Computed values

Task: estimate the r2SCAN+rVV10 result for the neutral point defect V_Ga (site 5 of 5) in Ga5InPSb5 (#156) (36-atom host supercell, chemical potentials taken from the elemental phases) (remark: doubtful: it includes the strain energy of another functional's geometry).
Answer: formation enthalpy 2.29 eV

Task: estimate the r2SCAN result for Nb substituting for La in LaCuO3 (R-3c) (1 in 8).
Answer: electronic DOS in a window of about ±0.4 eV centered on the Fermi energy 0.274 states/eV per atom

Task: estimate the RS-DDH result for Sb substituting for Te in BaH2TeO2F4 (Pmn21) (1 in 4) (remark: doubtful).
Answer: calculated largest Eg near the Fermi energy 3.858 eV
Measurements on undoped BaH2TeO2F4 (Pmn21) find an optical gap of 5.9 eV.

Task: estimate the SOGGA result for the point defect H_O (5-fold site) in AlO3Y (#62) (8.33% H-doped).
Answer: total magnetization of the cell 0.999 μB and max. atomic spin moment ms 0.220 μB